Computed values

When monoclinic MgGe2I6 [C2/m] is calculated with HSE06 hybrid DFT, the computed band gap is 2.92 eV.

We ran MS-B86bl on Pd2PtC2 [C2] (-4.5% biaxial strain in the (010) plane) and found that its density of states within about 0.2 eV of the Fermi level is 0.392 states/eV per atom.

When tetragonal MgPd2Zn [P4/mmm] (P4/mmm order with 67% unlike pairs) is calculated with SevenNet-0 (machine-learned potential) (remark: doubtful: the cells may differ in a second way, such as a distortion that only some of them made, so their differences needn't come from the stated change), the energy relative to the Fm-3m order is -0.566 meV/atom.

We ran r2SCAN+D3(BJ)-ATM+SOC on Au3Ag4 [I4/mmm] and found that its density of states within about 0.2 eV of the Fermi level is 0.257 states/eV per atom.

We ran PET-OMat-S (machine-learned potential) on Sc5GaTe4 [I4/m] and found that its bulk modulus is 59 GPa.

We ran r2SCAN meta-GGA on monoclinic RuAg2O2F4 [C2/m] (-3% biaxial strain in the (010) plane) and found that its longest distance from F to its first shell of neighbours is 1.979 Å and its strain normal to the (010) plane is 3.227 %.

When tetragonal RaAgSF [P4/nmm] (+3% uniaxial strain along [001]) is calculated with PET-MAD-S 1.6 (machine-learned potential), the volume is 23.3 Å³ per atom.

When cubic Ba2UCuS6 [Fm-3m] is calculated with DFT (PBEsol), the computed band gap is 0.00 eV.

When orthorhombic Cd6MgZnS6Se2 [Fmm2] is calculated with r2SCAN meta-GGA, the electron effective mass is 0.16 electron masses.

When Ag5Se2Cl [C2/m] is calculated with rSCAN (remark: doubtful: it includes the strain energy of another functional's geometry), the formation energy is -0.20 eV per atom.

We ran r2SCAN meta-GGA on tetragonal Au2CdSiSe4 [I-42m] and found that its lowest optical phonon at the zone centre (negative if imaginary) is -33.94 cm⁻¹.

When C7H9N (Fdd2) is measured, the volume is 9.48 Å³/atom (120 K, diffraction). When orthorhombic C7H9N [Fdd2] is calculated with HSE06+D3, the volume is 9.1 Å³ per atom.

When monoclinic C10H10F6BrN2P [C2/m] is calculated with r2SCAN+rVV10+SOC, the formation energy is -0.73 eV per atom.

We ran DFT (PBEsol) on Hg3PI3 [Pm] (on the lattice of Hg3AsI3) and found that its hole mass (harmonic mean over directions) is 0.258 m_e, its shear modulus (Hill average) is 6.36 GPa, its Young's modulus (Hill average) is 16.46 GPa, its Poisson's ratio (Hill average) is 0.293 and its longitudinal speed of sound in a polycrystal is 1.817 km/s.

We ran HSE06 hybrid DFT on V6SnPb [Pm-3] (remark: doubtful: the cells may be in different spin or electronic states, so their differences needn't come from the stated change) and found that its density of states within about 0.2 eV of the Fermi level is 0.743 states/eV per atom.

When unstrained ZnSiP2 (I-42d) is measured, the electron mass is 0.11 m_e. When chalcopyrite ZnSiP2 [I-42d] (-0.8% biaxial strain in the (001) plane) is calculated with mBJ (remark: doubtful), the electron effective mass is 0.36 electron masses.

We ran DFT (PBEsol) on Sn3As4 [P-43m] (at 1 GPa) and found that its lowest optical phonon at the zone centre (negative if imaginary) is 54.81 cm⁻¹.

We ran HSE06+D3(BJ) on triclinic C16H11ClO [P1] (+1% biaxial strain in the (001) plane, other dimensions held) and found that its computed band gap is 3.08 eV.

When tetragonal CaIn2Sb [P4/mmm] is calculated with mBEEF (remark: doubtful: it relaxed to a cell whose proportions differ from the given one's by over 8%), the density of states within about 0.2 eV of the Fermi level is 0.452 states/eV per atom and the mean Fermi velocity is 7.391 10⁵ m/s.

We ran SOGGA on Hf6NiGa2 [P-62m] (-1% uniaxial strain along [0001]) and found that its computed band gap is 0.00 eV.

When ReWZr2S8 [P3m1] is calculated with rVV10, the formation energy is -1.00 eV per atom.

We ran DFT-LDA on tetragonal Ba2TlSbO6 [P4/mmm] (remark: doubtful: it includes the strain energy of another functional's geometry) and found that its formation energy is -2.17 eV per atom.

When triclinic C18H10Cl2O2Se2 [P-1] (at 4 GPa) is calculated with r2SCAN+D3(BJ), the volume is 9.6 Å³ per atom.

We ran DFT (PBEsol) on MnPtPd2 [P4/mmm] and found that its elastic constant C12 is 157.3 GPa, its elastic constant C13 is 171.2 GPa, its elastic constant C33 is 279.4 GPa, its elastic constant C44 is 110.7 GPa, its largest spin moment on one atom is 3.690 μB and its orbital moment of the most magnetic element is 0.045 μB.

When CCl2OS [P21/c] is calculated with SevenNet-l3i5+D3(BJ) (machine-learned potential) (remark: doubtful: it relaxed to a cell whose proportions differ from the given one's by over 8%), the shear modulus (Hill average) is 3.14 GPa, the Young's modulus (Hill average) is 7.97 GPa and the Poisson's ratio (Hill average) is 0.268.

We ran HSE06 hybrid DFT on rhombohedral Sr2RhAl [R3m] and found that its density of states within about 0.2 eV of the Fermi level is 0.616 states/eV per atom and its mean Fermi velocity is 4.891 10⁵ m/s.

When MgZn4S3Se2 [R3m] is calculated with r2SCAN meta-GGA, the density is 4.184 g/cm³, the mean distance to the nearest neighbour is 2.380 Å, the lattice constant a is 3.927 Å, the lattice constant c is 48.15 Å and the mean distance from the Zn site to its 4 nearest neighbours is 2.401 Å.

When MnTiVSe4 [Cm] (spins 90° spiral) is calculated with DFT (PBEsol), the magnetic moment is 0.00 μB per atom.

We ran r2SCAN+D3(BJ) on monoclinic C3H5N5 [P21/c] (at 1 GPa) and found that its lattice constant a is 6.946 Å, its lattice constant b is 6.681 Å, its lattice constant c is 9.711 Å, its density is 1.727 g/cm³, its mean distance to the nearest neighbour is 1.165 Å and its shortest distance from H to its first shell of neighbours is 1.026 Å.

When TiPdNiAl [P-6m2] is calculated with r2SCAN meta-GGA, the formation energy is -0.62 eV per atom.

We ran DFT (PBEsol) on orthorhombic Nb4Cu3Rh [Pmmm] and found that its lowest optical phonon at the zone centre (negative if imaginary) is 93.88 cm⁻¹.

When hexagonal ScSnN [P-6m2] (at 10 GPa) is calculated with r2SCAN meta-GGA, the density of states within about 0.2 eV of the Fermi level is 0.201 states/eV per atom.